DFT results

| Crystal | Space group | Method | Remark | Formation energy from the elements [eV atom⁻¹] | observed |
|---|---|---|---|---|---|
| ReMoS3Se | P3m1 | r2SCAN+rVV10 | doubtful: it includes the strain energy of another functional's geometry | -0.65 | - |
| NiPt | P$\bar{6}$m2 | PBEsol | - | -0.01 | NiPt (P4/mmm): formation enthalpy = -19 kJ/mol (298 K, calorimetry) |
| Cu$_2$CoAuP$_2$ | Pmn2$_1$ | PET-OMat-S (machine-learned potential) | - | -0.06 | - |
| Ag$_2$ZnSnS$_4$ | Pmn2$_1$ | PET-MAD-S 1.6 (machine-learned potential) | - | -0.51 | - |
| IrCu | P4/mmm | MACE-MPA-0 (machine-learned potential) | - | 0.26 | - |
| MgCdSSe | R3m | PBE | doubtful: it includes the strain energy of another functional's geometry | -0.88 | - |
| TaSbO$_5$ | Amm2 | RPBE | doubtful: it includes the strain energy of another functional's geometry | -1.82 | - |
| Hf$_2$ZrC$_3$ | I4/mmm | PET-MAD-S 1.6 (machine-learned potential) | - | -1.10 | - |